Formula; Symmetry; System; Method; Remark; Result; experiment
GeBi4Te7; P-3m1; -0.8% uniaxial strain along [11-20]; GFN1-xTB (tight binding); without LO-TO splitting; highest Γ-point phonon frequency 195 cm-1; -
chalcopyrite Ga0.5Al0.5N; -; -0.75% biaxial strain in the (001) plane; DFT-PBEsol; -; "minimum optical phonon frequency ω_min at the Γ point (imaginary modes negative) 211.3 cm-1; lattice thermal conductivity at 300 K, averaged over x, y and z 96.19 W/m·K; lattice thermal conductivity perpendicular to the c axis at 300 K 93.85 W/m·K; lattice thermal conductivity parallel to c (300 K) 100.9 W/m·K; Tr(κL)/3 at 300 K with zero isotopic mass variance 101.2 W/m·K"; -
alpha-Ga2O3; R-3c; -; HSEsol; -; calculated energy gap 4.46 eV; band gap 5.1 eV (α, corundum)
Ga3N2As; P3m1; -1% biaxial strain in the (10-10) plane; DFT-r2SCAN; without LO-TO splitting; highest Γ-point phonon frequency 661 cm-1; -
W2IrRu; I4/mmm; on the lattice of W2IrCo; DFT-PBEsol; -; minimum optical phonon frequency ω_min at the Γ point (imaginary modes negative) 151.4 cm-1; -
Al5Bi2AsSe3; Pmm2; -; DFT-r2SCAN; -; "harmonic average of the effective mass of holes over crystal directions 0.253 m₀; energy of mixing ΔE_mix (reference states: Al5As3Se3 and Al5Bi3Se3, both in space group Pmm2) 18.68 meV per atom"; -
Ba3SrNb2O9; P-3m1; -4.5% biaxial strain in the (10-10) plane, other dimensions held; HSE06+BSE; -; "EB of the lowest-lying direct exciton 0.622 eV; lowest bright exciton energy 4.088 eV; BSE refractive index at 589 nm 2.232"; -
ZrTeSeCl2; Cm; -; rev-vdW-DF2; -; volume per atom 26.9 A^3/atom; -
AgZr4InC2; P-6m2; -; DFT-PBEsol; -; volume per atom 17.4 A^3/atom; -
Sb3GaSeS3Te2; Cm; -; rVV10; -; formation energy -0.30 eV per atom; -
ordered Zn2Sn0.5Ge0.5O4; C2/m; -; r2SCAN+D3(BJ); -; electron effective mass 0.25 m₀; -
2H-CuAlO2; P63/mmc; +1.6% biaxial strain in the (10-10) plane; DFT (LDA); -; minimum optical phonon frequency ω_min at the Γ point (imaginary modes negative) 86.56 cm-1; -
Y2CoNiSe6; R-3; -; AM05; -; formation energy -0.96 eV per atom; -
MgPb3S4; C2/m; -; DFT-HSE06; -; minimum optical phonon frequency ω_min at the Γ point (imaginary modes negative) 47.35 cm-1; -
ScZnPO; R-3m; -; DFT-r2SCAN; -; volume per atom 14.7 A^3/atom; -
In4NSb3; Cm; -; DFT-PBEsol; -; volume per atom 28.7 A^3/atom; -
Ca2Zn3STe4; R3m; -; DFT-HSE06; -; electron effective mass 0.17 m₀; -
YAgTeSe; Cmm2; -; DFT-r2SCAN; -; "density 6.175 g cm⁻³; average nearest-neighbor distance ⟨dNN⟩ 2.830 angstrom; lattice parameter a 9.458 angstrom; b lattice parameter 10.37 angstrom; c 4.423 angstrom; average bond length from Te to its 5 closest atoms 2.970 angstrom"; -
ordered ZnSiPSb0.5As0.5; P1; -; DFT-PBEsol; -; formation energy -0.16 eV per atom; -
ordered MgSn0.5Si0.5N2; I-42m; at 5 GPa; DFT-HSE06; -; calculated energy gap 2.89 eV; -
ScGe2TaO6; Amm2; -; PET-OMAD-S (machine-learned potential); -; incompressibility 105 GPa; -
Si2Al; P4/mmm; -; AM05; -; "average DOS within approximately ±0.2 eV of the Fermi level 0.387 states/eV per atom; Fermi-surface average of vF 10.21 10⁵ m/s"; -
Cu3PS4; Pmn21; -1.6% biaxial strain in the (001) plane; PET-MAD-S 1.6 (machine-learned potential); -; volume per atom 16.8 A^3/atom; unstrained Cu3PS4 (Pmn21): volume 17.52 Å³/atom (diffraction)
Cd2SnSeS3; Cm; -; DFT-r2SCAN; -; formation energy -0.65 eV per atom; -
VRuCo2; P4/mmm; -; DFT-PBEsol; without LO-TO splitting; highest Γ-point phonon frequency 247 cm-1; -
Sr2Zn3O5; Immm; -; DFT-PBEsol; without LO-TO splitting; highest Γ-point phonon frequency 601 cm-1; -
Rb2CaF4; I4/mmm; -; DFT-PBEsol; -; electron effective mass 0.51 m₀; -
NbRu3B; Pm-3m; -; mBEEF; -; volume per atom 13.0 A^3/atom; -
B3 BeTe; -; -; DFT-r2SCAN; -; volume per atom 22.7 A^3/atom; -
NiCu3In2; P-3m1; +2.4% biaxial strain in the (10-10) plane; PBEsol+DMFT; -; "largest persistent d-electron local moment in the paramagnet 0.041 μ_B; max. instantaneous d moment 0.934 μ_B; m*/m_band 1.130"; -
Cs5K3S2Se2; Cm; -2.4% uniaxial strain along [100]; DFT-PBEsol; without LO-TO splitting; highest Γ-point phonon frequency 173 cm-1; -
ordered Hg0.5Zn0.5S; P3m1; -; DFT-PBEsol; -; minimum optical phonon frequency ω_min at the Γ point (imaginary modes negative) 21.42 cm-1; -